hexagonal HfB2
functional: PBEsol
electronic density of states near the Fermi level (within about 0.4 eV): 0.099 states/eV per atom

orthorhombic Fe2BiSbO8 (space group Immm), uniaxial strain ε = +2.4% along [100]
functional: SevenNet-0 (machine-learned potential)
E_strained − E_unstrained: 4.154 meV/atom
σ (uniaxial, tension positive): 4.565 GPa

Ba2HfZrO6 (space group P4/mmm), -2.4% biaxial strain in the (001) plane
functional: HSE06
computed lowest direct bandgap: 4.898 eV

rhombohedral NiAu5Sn6 (space group R-3)
functional: r2SCAN
electronic density of states near the Fermi level (within about 0.4 eV): 0.365 states/eV per atom
maximum zone-centre phonon frequency ω_max of the modelled cell: 187.1 1/cm

K3RbBeSb2 (space group R3m)
functional: r2SCAN+D3(BJ)
electron effective mass: 0.28 m0

tetragonal Rh2CuSn (space group P4/mmm)
functional: r2SCAN+SOC
cell volume per atom: 14.7 Å^3/atom
expt.: Rh2CuSn (Fm-3m): volume = 14.51 Å³/atom (diffraction)

PbAt2 (space group P63mc), +2.4% uniaxial strain along [11-20], other dimensions held
functional: r2SCAN+rVV10
computed band gap: 1.89 eV

orthorhombic V2TiO5 (space group Cmcm)
functional: PBEsol
formation energy: -2.58 eV/atom